First-principles data

We ran PET-OMat-S (machine-learned potential) on calcium nickel sulfide (CaNi4S8) (R-3m, rhombohedral) (remark: not the ground state) and found that its energy of formation is -0.47 eV/atom.

We ran DFT-r2SCAN on sodium arsenide (Na3As) (Fm-3m, cubic) and found that its volume is 22.2 Å³/atom. In experiments on Na3As (P63/mmc), the volume is 25.17 Å³/atom (diffraction).

When lead tin sulfide (PbSnS2) (R-3m, rhombohedral) (+1% (11-20) biaxial strain) is calculated with PET-OMat-S (machine-learned potential), the energy relative to the unstrained cell is 1.562 meV/atom and the mean in-plane stress, positive in tension is 0.937 GPa.

We ran DFT-PBEsol on tin sulfide (SnS) (Pnma, orthorhombic) (+3% (100) biaxial strain) and found that its energy relative to the unstrained cell is 10.43 meV/atom and its mean in-plane stress, positive in tension is 2.231 GPa.

We ran revPBE on calcium titanium manganese oxide (Ca2TiMnO6) (P4/mmm, tetragonal) (remark: not the ground state; doubtful) and found that its density of states within about 0.2 eV of the Fermi level is 0.051 states/eV per atom and its spin polarisation near the Fermi level is 97.87 %.

When Ge2Si (P3m1) (+4.5% biaxial strain in the (0001) plane) is calculated with DFT-PBEsol, the volume is 23.5 Å³/atom.

We ran MACE-MPA-0 (machine-learned potential) on Mg3SiTe (Pmmm, orthorhombic) (remark: without LO-TO splitting) and found that its top optical phonon is 472 cm-1.

When manganese aluminum telluride (MnAl2Te4) (I-42m, tetragonal) (+5.4% shear deformation between [001] and [100]) is calculated with DFT-PBEsol, the net moment is 0.00 μB/atom.

We ran r²SCAN+rVV10 on CoAgCu2 intermetallic (P4/mmm, tetragonal) (under 5 GPa) and found that its net moment is 0.45 μB/atom.

We ran CHGNet 0.3.0 (machine-learned potential) on Li5CdAg6Sn4 intermetallic (Fmm2, orthorhombic) (-2% [001] uniaxial strain) and found that its volume is 18.8 Å³/atom.

We ran PET-MAD-S 1.6+D3(BJ) (machine-learned potential) on KAuO2 (Cmcm) and found that its volume is 18.6 Å³/atom. In the lab, KAuO2 (Pmmm) shows a volume of 15.75 Å³/atom (diffraction).

When strontium titanium nickel antimonide (SrTiNi2Sb2) (R3m, rhombohedral) is calculated with MS2 (remark: doubtful: it includes the strain energy of another functional's geometry), the energy of formation is -0.59 eV/atom.

When a sheet of platinum selenide (PtSe) (cell parameters taken from PtTe) is calculated with DFT (LDA), the density of states within about 0.2 eV of the Fermi level is 0.736 states/eV per atom.

When γ-TiAl is calculated with DFT-PBEsol, the lattice constant a is 2.797 Å, the lattice constant c is 4.031 Å, the density is 3.942 g/cm³ and the mean distance to the nearest neighbour is 2.797 Å. In experiments on TiAl (tetragonal P4/mmm), a = 2.831, c = 4.067 Å (phase in multiphase Ta-doped Ti-Al alloy, XRD Rietveld refinement). In experiments on TiAl (γ, P4/mmm), the density is 3.83 g/cm³.

When hafnium zirconium tin sulfide (HfZrSnS6) (P3m1, trigonal) (+2% (0001) biaxial strain) is calculated with PET-OMAD-S+D3(BJ) (machine-learned potential), the volume is 21.2 Å³/atom.

We ran LAK on HfZr2CN2 (P3m1, trigonal) and found that its density of states within about 0.2 eV of the Fermi level is 0.280 states/eV per atom.

When TiMoH (Amm2) (-2.4% biaxial strain in the (001) plane) is calculated with revPBE, the density of states within about 0.2 eV of the Fermi level is 0.650 states/eV per atom and the mean Fermi velocity is 4.301 10⁵ m/s.

When ordered Si0.5Ge0.5 (P3m1, trigonal) (+1.5% (11-20) biaxial strain) is calculated with DFT-PBEsol, the volume is 21.9 Å³/atom.

When Ge5Si (I-4m2) is calculated with PET-MAD-S 1.6 (machine-learned potential), the volume is 22.4 Å³/atom.

We ran DFT-r2SCAN on rutile HfO2 (+2.4% [100] uniaxial strain) and found that its computed band gap is 4.58 eV. In the lab, unstrained HfO2 (phase not stated) shows a band gap of 5.65 eV (300 K).

We ran DFT-PBE on tantalum niobium molybdenum carbide (TaNbMo2C2) (P3m1, trigonal) and found that its volume is 13.4 Å³/atom.

When Mo4SSeTe6 (Pm, monoclinic) (-0.5% [010] uniaxial strain) is calculated with DFT (LDA), the computed smallest direct gap is 0.651 eV.

We ran DFT-PBE on YInN2 (P4/nmm) (+1.5% biaxial strain in the (001) plane, other dimensions held) and found that its energy relative to the unstrained cell is 6.189 meV/atom and its mean in-plane stress, positive in tension is 4.550 GPa.

When a sheet of tin magnesium oxide (SnMgO2) (uniaxial Δa/a0 = -3%, with a the shortest lattice vector) is calculated with PET-OMat-S+D3(BJ) (machine-learned potential), the energy relative to the unstrained cell is 3.784 meV/atom and the uniaxial stress, positive in tension is -0.992 N/m.

When ordered Mg0.75Zn0.25O (Pm-3m, cubic) (-0.8% (001) biaxial strain) is calculated with DFT (LDA), the energy relative to the unstrained cell is 1.256 meV/atom and the mean in-plane stress, positive in tension is -2.760 GPa.

When strontium gallium tantalum oxide (Sr2GaTaO6) (I4/m, tetragonal) ([001] axis strained by -3%, remaining dimensions unchanged) is calculated with DFT-PBEsol, the static permittivity is 25.5. Experimentally, unstrained Sr2GaTaO6 (phase not stated) has a static permittivity of 27 (ceramic, microwave frequency).

When ZrSiC2 (P63mc, hexagonal) is calculated with PET-OMat-S+D3(BJ) (machine-learned potential), the energy of formation is 0.03 eV/atom.

We ran PET-OMat-S (machine-learned potential) on GeSi5N8 (Pm) (+2% uniaxial strain along [100]) and found that its energy relative to the unstrained cell is 3.736 meV/atom and its uniaxial stress, positive in tension is 5.567 GPa.

When Hf5CN4 (R-3m, rhombohedral) (+1.5% (0001) biaxial strain) is calculated with MACE-MPA-0 (machine-learned potential), the energy relative to the unstrained cell is 7.959 meV/atom and the mean in-plane stress, positive in tension is 7.082 GPa.

We ran DFT-PBEsol on In2AlP2As (Cm, monoclinic) ([010] axis strained by +2%, remaining dimensions unchanged) and found that its mean distance to the nearest neighbour is 2.459 Å, its shortest distance from Al to its first shell of neighbours is 2.368 Å and its longest distance from Al to its first shell of neighbours is 2.462 Å.

We ran DFT-PBE on TiO2(B) (remark: doubtful: it includes the strain energy of another functional's geometry) and found that its energy of formation is -3.02 eV/atom. Experimentally, TiO2 (phase not stated) has a formation enthalpy of -939.7 kJ/mol (298.15 K).

When tetradymite-type Sb2SeTe2 (+0.75% [11-20] uniaxial strain) is calculated with rev-vdW-DF2, the volume is 30.9 Å³/atom. Experimentally, unstrained Sb2SeTe2 (R-3m) has a volume of 30.32 Å³/atom (302 K, diffraction).